Calculated properties

Mg₆S₅ [C2/m] by HISS => calculated smallest direct gap 2.122 eV
TiMgO₃ [R32] by PBEsol+U => calculated smallest direct gap 2.398 eV [observed: TiMgO3 (geikielite, R-3): band gap 3.7 eV]
Cd₂TlKF₄Cl₂ [I4mm], at 1 GPa by r2SCAN meta-GGA => calculated smallest direct gap 4.086 eV
CsAgMgTe2 [I-4m2], +3% uniaxial strain along [100] by HSE06 hybrid DFT => calculated smallest direct gap 2.373 eV
BiYRb₂S₄ [P2/m], at 4 GPa by DSH => calculated smallest direct gap 3.543 eV
Na2HgSiS2Se2 [Fmm2] by DFT-LDA => calculated smallest direct gap 1.222 eV
Sn₂O₃ [C2/m] by evGW0@r2SCAN => calculated smallest direct gap 3.341 eV
In₂Na₂SeTe₃ [C2] by HSE06 hybrid DFT => calculated smallest direct gap 2.181 eV
Al₂PSb [R3m], at 3 GPa by HSE06 hybrid DFT => calculated smallest direct gap 1.264 eV
ZrBaO₃ [P6₃/mmc] by RS-DDH => calculated smallest direct gap 5.300 eV [observed: ZrBaO3 (cubic perovskite, Pm-3m): smallest direct gap 4.89 eV (UV-visible transmittance)]
BiSeBr [P6₃mc], +2.25% biaxial strain in the (0001) plane, other dimensions held by RS-DDH+SOC => calculated smallest direct gap 1.246 eV [observed: BiSeBr (Pnma): smallest direct gap 1.54 eV (film, room-temperature photoluminescence peak)]
InLiSSe [I2₁2₁2₁], -1.5% uniaxial strain along [100] by HSE06 hybrid DFT => calculated smallest direct gap 2.873 eV